Calculated properties

* wolframite-type WZnO4: BLYP lattice constant a 4.782 Å, cell parameter along the b axis 5.942 Å, c-axis lattice parameter 4.994 Å, β 91.32 ° [observed: a = 4.698, b = 5.722, c = 4.928 Å (powder XRD, on the paper's own axes)]
* ThOSe (No. 129): MS2 lattice constant a 4.012 Å, c-axis lattice parameter 7.013 Å [observed: a = 4.018, c = 7.02 Å (single crystal, 100 K, single-crystal X-ray diffraction)]
* gamma-WAg2O4 (No. 227): revPBE lattice constant a 9.631 Å [observed: a = 9.35 Å (powder)]
* CdI2-type TiCl2: revPBE+D3 lattice constant a 3.332 Å, c-axis lattice parameter 6.008 Å [observed: a = 3.56, c = 5.88 Å (CdI2 type (C6))]
* inverse perovskite BaLiF3: revPBE+D3 lattice constant a 4.024 Å [observed: a = 3.996 Å (inverse cubic perovskite, X-ray powder diffraction)]
* D022 Al3Ta (No. 139): r²SCANh lattice constant a 3.829 Å, c-axis lattice parameter 8.498 Å [observed: a = 3.84, c = 8.56 Å (DO22)]
* rhombohedral PbCs4Br6: MS2 lattice constant a 13.831 Å, c-axis lattice parameter 17.387 Å [observed: a = 13.719, c = 17.308 Å (trigonal zero-dimensional halide, powder, 298 K, hexagonal setting, synchrotron XRD)]
* Rh2Si (No. 62): HSEsol lattice constant a 5.303 Å, cell parameter along the b axis 3.896 Å, c-axis lattice parameter 7.352 Å [observed: a = 5.41, b = 3.93, c = 7.38 Å (X-ray diffraction, on the paper's own axes)]
* B2 MgY: r²SCANh lattice constant a 3.820 Å [observed: a = 3.8 Å (cubic, phase in as-cast multiphase Mg-Ca-Mn-Zr-Y alloy, XRD)]
* Mn2Mo3O8 (P63mc): DFT (PBE) lattice constant a 5.823 Å, c-axis lattice parameter 10.264 Å [observed: a = 5.801, c = 10.273 Å (298 K, X-ray powder diffraction)]
* NaAsSe2 (No. 61): r²SCAN+D3 lattice constant a 5.800 Å, cell parameter along the b axis 23.989 Å, c-axis lattice parameter 11.788 Å [observed: a = 5.83, b = 24.27, c = 11.82 Å (diffraction, on the paper's own axes)]
* antifluorite Rb2S (No. 225): DFT (PBE) lattice constant a 7.834 Å [observed: a = 7.64 Å (CaF2 type (C1))]
* CdP4 (No. 14): HSE06+D3 lattice constant a 5.198 Å, cell parameter along the b axis 5.079 Å, c-axis lattice parameter 7.542 Å, β 99.18 ° [observed: a = 5.27, b = 5.19, c = 7.66 Å (X-ray diffraction, on the paper's own axes)]
* marcasite-type RuP2: optB86b-vdW lattice constant a 5.133 Å, cell parameter along the b axis 5.909 Å, c-axis lattice parameter 2.889 Å [observed: a = 5.117, b = 5.891, c = 2.871 Å (diffraction, on the paper's own axes)]
* CuCs2Cl4 (No. 62): r²SCAN+D4 lattice constant a 9.764 Å, cell parameter along the b axis 7.571 Å, c-axis lattice parameter 12.291 Å [observed: a = 9.77, b = 7.61, c = 12.41 Å (orthorhombic, single crystal, Pnma setting, x-ray diffraction, on the paper's own axes)]
* Na2O (Fm-3m): DFT (PBE) lattice constant a 5.591 Å [observed: a = 5.561 Å (antifluorite)]
* Ag2Lu (No. 139): DFT (PBE) lattice constant a 3.676 Å, c-axis lattice parameter 9.203 Å [observed: a = 3.628, c = 9.113 Å (MoSi2 type)]
* Co3CeB2 (No. 191): B3LYP lattice constant a 5.250 Å, c-axis lattice parameter 2.937 Å [observed: a = 5.061, c = 3.038 Å (diffraction)]
* Hf3Si2 (No. 127): r²SCAN0 lattice constant a 6.992 Å, c-axis lattice parameter 3.669 Å [observed: a = 7, c = 3.671 Å (U3Si2 type)]
* AlTaNi2 (No. 225): r²SCAN-L lattice constant a 5.959 Å [observed: a = 5.949 Å (Cu2MnAl type)]
* perovskite YTiO3 (Pnma): r²SCAN0 lattice constant a 5.687 Å, cell parameter along the b axis 7.569 Å, c-axis lattice parameter 5.313 Å [observed: a = 5.692, b = 7.623, c = 5.343 Å (290 K, X-ray diffraction, on the paper's own axes)]
* α-Ta2C (P-3m1): HSE06 hybrid DFT lattice constant a 3.096 Å, c-axis lattice parameter 4.927 Å [observed: a = 3.1, c = 4.94 Å (CdI2 type (C6))]
* red bronze Mo3KO9 (No. 12): r²SCAN+D3 lattice constant a 14.253 Å, cell parameter along the b axis 7.655 Å, c-axis lattice parameter 6.371 Å, β 92.43 °
* NaNO2 (Imm2): BEEF-vdW lattice constant a 3.631 Å, cell parameter along the b axis 5.495 Å, c-axis lattice parameter 5.652 Å [observed: a = 3.642, b = 5.375, c = 5.653 Å (diffraction, on the paper's own axes)]